- Ba2OTe (space group P4/nmm): DFT-PBEsol mean atomic volume 31.4 A^3/atom; vs lab value: volume = 31.49 Å³/atom (200 K, diffraction)
- hexagonal Pd₂ZrZn (space group P6₃/mmc, #194): DFT-PBEsol (remark: without LO-TO splitting) highest-frequency Γ mode without LO–TO splitting 225 cm^-1
- Cu5Al4 (space group I4/mmm): mBEEF DOS near EF (about ±0.2 eV) 0.318 states/eV per atom
- antiperovskite AlYb₃C: SevenNet-0 (machine-learned potential) (remark: without LO-TO splitting) highest-frequency Γ mode without LO–TO splitting 305 cm^-1